Computed values

| Compound | Space group | observed | Theory | Remark | Energy of formation [eV/atom] |
|---|---|---|---|---|---|
| Li3Lu3Zn2Ag | P-62m | - | GGA-PBEsol | - | -0.1 |
| As₅GaY₄ | Imm2, #44 | - | LAK | doubtful: it includes the strain energy of another functional's geometry | -1.0 |
| AsCaIr | P6̄m2, #187 | - | HSE06 hybrid DFT | doubtful: it includes the strain energy of another functional's geometry | -0.8 |
| CrNi₄Pd | F4̄3m, #216 | - | AM05 | not the ground state; doubtful: it includes the strain energy of another functional's geometry | 0.1 |
| ZrZnGa2 | P4/mmm | - | r2SCAN meta-GGA | - | -0.5 |
| K2CuAs | Cmcm | - | GGA-PBEsol | - | -0.3 |
| TaNbAu3 | Cmcm | - | WC | - | -0.1 |
| vanadium aluminium carbide | R3̄m, #166 | V2AlC (P63/mmc): formation enthalpy -188 kJ/mol (give or take 0.037, at 298 K, from a reaction's equilibrium temperature) | r2SCAN+SOC | - | -0.5 |
| Co₂MnPb | Fm3̄m, #225 | - | PET-OMat-S (machine-learned potential) | - | 0.2 |
| FeGeLa | I4₁md, #109 | - | r2SCAN meta-GGA | not the ground state | -0.4 |
| AgGaPdPt | I4/mmm, #139 | - | AM05 | doubtful: it includes the strain energy of another functional's geometry | -0.4 |
| CdGeLi₂S₂Se₂ | C2, #5 | - | MS-PBEl | - | -0.8 |
| ordered Hg₀.₂₅Zn₀.₇₅Se | P4̄3m, #215 | - | GGA-PBEsol | - | -0.5 |
| ordered CsAlSe₀.₅S₁.₅ | Pm, #6 | - | rev-vdW-DF2 | - | -1.4 |
| Cl₆Cs₂IrNa | Fm3̄m, #225 | - | DFT-LDA | doubtful: it includes the strain energy of another functional's geometry | -1.6 |
| Al₂C₂Nb | R3̄m, #166 | - | GGA-PBEsol | - | -0.2 |